[HSE12s] C2N2S3 (Pnma): calculated smallest direct gap = 4.017 eV
[LAK] Sn₅SSe₃Te (I4mm, tetragonal), using the Pb₅SSe₃Te cell parameters: calculated smallest direct gap = 0.439 eV
[rev-vdW-DF2] CdGeMg₂O₄ (Pmm2, orthorhombic), using the CdSnMg₂O₄ cell parameters: calculated smallest direct gap = 1.502 eV
[rVV10] C8H18N2Te4 (C2/m), at 1 GPa: calculated smallest direct gap = 0.567 eV
[PBE0-1/3] Ag2GaAsSe4 (I-4): calculated smallest direct gap = 2.828 eV, median energy of the optical transitions = 5.296 eV
[PBEsol] cubic BaZrO₃ (Pm3̄m, cubic): calculated smallest direct gap = 3.350 eV; vs measured: smallest direct gap = 4.86 eV (cubic perovskite, UV-visible transmittance)
[HSE06] ordered GaP₀.₈₇₅Sb₀.₁₂₅ (I4̄2m, tetragonal): calculated smallest direct gap = 1.925 eV
[WC] YZnSbO (P4/nmm, tetragonal): calculated smallest direct gap = 0.665 eV